crystal; symmetry; system; functional; remark; result; observed
monoclinic C₅H₁₀N₂O₅; #15; at 1 GPa; rVV10; -; V/N 8.2 Å3/atom; C5H10N2O5 (C2/c) at ambient pressure: volume 8.90 Å³/atom (150 K, diffraction)
orthorhombic Ag₅Pd₅Sn₂; #25; Pmm2 order with 17% unlike pairs; DFT (r2SCAN); -; "volumetric mass density 10.68 g/cm³; mean NN distance 2.787 Å; lattice parameter a 4.124 Å; b-axis length 4.143 Å; lattice parameter c 11.91 Å"; -
triclinic C₁₆H₂₂Br₆F₂N₂Sn; #2; -; rev-vdW-DF2; -; heat of formation -0.32 eV atom⁻¹; -
hexagonal Zr₆CoSe₂; #189; -; PBEsol+DMFT; -; "largest lasting magnetic moment of any d shell in the paramagnetic regime 0.119 μ_B; highest instantaneous on-site magnetic moment of the d electrons 1.454 μ_B; quasiparticle mass enhancement 1/Z 1.047"; -
monoclinic elemental selenium (Se); #12; at 6 GPa; optB88-vdW; doubtful; average DOS within approximately ±0.2 eV of the Fermi level 0.599 states/eV per atom; -
monoclinic AgCu₂In₅; #8; -2.4% biaxial strain in the (001) plane; DFT-PBEsol; doubtful: the k-mesh, or the interpolation on it, may be too coarse; average DOS within approximately ±0.2 eV of the Fermi level 0.325 states/eV per atom; -
monoclinic ordered PbS₀.₂Se₀.₈; #12; -; GFN1-xTB (tight binding); -; "polycrystalline shear modulus in the Voigt-Reuss-Hill approximation 48.65 GPa; Young's modulus (Voigt–Reuss–Hill average) 125.7 GPa; Poisson's ratio from the Hill-averaged bulk and shear moduli 0.292; longitudinal sound speed in the polycrystalline material 4.277 km s⁻¹; transverse elastic wave velocity in the polycrystal 2.318 km s⁻¹; Θ_D (elastic) 262.0 K"; -
MnP-type WP; Pnma; -; DFT (r2SCAN); -; "lattice parameter a 5.736 Å; b-axis length 3.267 Å; lattice parameter c 6.208 Å; volumetric mass density 12.27 g/cm³; mean NN distance 2.461 Å; minimum nearest-neighbour distance for W 2.461 Å"; a = 5.717, b = 3.238, c = 6.219 Å (diffraction, on the paper's own axes), density 12.3 g/cm³ (MnP-type)